Calculated properties

RuIr (space group P4/nmm), 2/2 superlattice by MACE-MPA-0 (machine-learned potential) -> mean atomic volume 14 Å3/atom
CuPt-ordered Ga2SbAs (space group R3m) by PBEsol -> mean atomic volume 26 Å3/atom
Ni2GaAl (space group P4/mmm) by PBE -> mean atomic volume 12 Å3/atom
WCrN2 (space group Pmma) by PET-OMat-S (machine-learned potential) -> mean atomic volume 9 Å3/atom
In2AlGaO6 (space group R3), 1/1 superlattice by SevenNet-l3i5 (machine-learned potential) -> mean atomic volume 11 Å3/atom
cubic perovskite SrZrO3 by PET-OMAD-S (machine-learned potential) -> mean atomic volume 14 Å3/atom [experiment: SrZrO3 (Pnma): volume = 13.79 Å³/atom (diffraction)]
CoPt2Ni (space group Pmmm) by EAM (force field) -> mean atomic volume 13 Å3/atom
AgPd (space group P3m1), 2 + 2 superlattice by EAM (force field) -> mean atomic volume 16 Å3/atom
InAlPBi (space group P3m1) by PBE -> mean atomic volume 29 Å3/atom
CdZnS2 (space group P-4m2) by Stillinger-Weber (force field) -> mean atomic volume 22 Å3/atom
MoB4 (space group Immm) by PET-MAD-S 1.6 (machine-learned potential) -> mean atomic volume 8 Å3/atom
CsSnIBr2 perovskite (space group P4/mmm) by r2SCAN -> mean atomic volume 43 Å3/atom
MnFeCo4Ni2 (space group P3m1), 2/2 superlattice by PBEsol -> mean atomic volume 10 Å3/atom
RuCoZnGe (space group F-43m) by PBEsol -> mean atomic volume 12 Å3/atom
Si3CSn2 (space group I-4m2) by PET-OMAD-S (machine-learned potential) -> mean atomic volume 20 Å3/atom
SnPbSi4Ge6 (space group Pmm2), 1/1 superlattice by PBEsol -> mean atomic volume 24 Å3/atom
AlAs (space group P63mc) by MACE-MPA-0 (machine-learned potential) -> mean atomic volume 19 Å3/atom [experiment: AlAs (F-43m): volume = 22.67 Å³/atom (diffraction)]
PbSnSTe (space group P4/mmm) by LDA -> mean atomic volume 28 Å3/atom
CuTaO3 (space group R-3c) by PBEsol -> mean atomic volume 11 Å3/atom
ScVGaAs (space group Pmn21) by PBEsol -> mean atomic volume 16 Å3/atom
orthorhombic SiS2 (space group Ibam) by optB88-vdW -> mean atomic volume 24 Å3/atom [experiment: volume = 24.65 Å³/atom (diffraction)]
PtSTe (space group P3m1) by PBE+D3(BJ) -> mean atomic volume 20 Å3/atom
ZnSnSe2 (space group Pm) by SevenNet-l3i5 (machine-learned potential) -> mean atomic volume 28 Å3/atom
Sr2HfTaO6 (space group P4/mmm), 1 + 1 superlattice by MACE-MPA-0 (machine-learned potential) -> mean atomic volume 14 Å3/atom
Cr3Si-type Mo3Al by PET-MAD-S 1.6 (machine-learned potential) -> mean atomic volume 15 Å3/atom
KTlTeCl6 (space group F-43m), 1/1 superlattice by PET-OMat-S (machine-learned potential) -> mean atomic volume 31 Å3/atom
In2GaSb3 (space group I-4m2) by r2SCAN -> mean atomic volume 33 Å3/atom
Al2AsPS4Se4 (space group P2), 1/1 superlattice by PET-MAD-S 1.6+D3(BJ) (machine-learned potential) -> mean atomic volume 26 Å3/atom
KLiTe (space group P4/nmm) by PBEsol -> mean atomic volume 29 Å3/atom [experiment: volume = 30.12 Å³/atom (diffraction)]
SnGeSe4 (space group P-3m1), 2/2 superlattice by PBE+D3(BJ) -> mean atomic volume 24 Å3/atom
SiGe (space group Pmma), 1 + 1 superlattice by PET-OMat-S (machine-learned potential) -> mean atomic volume 22 Å3/atom
Na2BiSbS3Te (space group Cm), 3/3 superlattice by PBE -> mean atomic volume 26 Å3/atom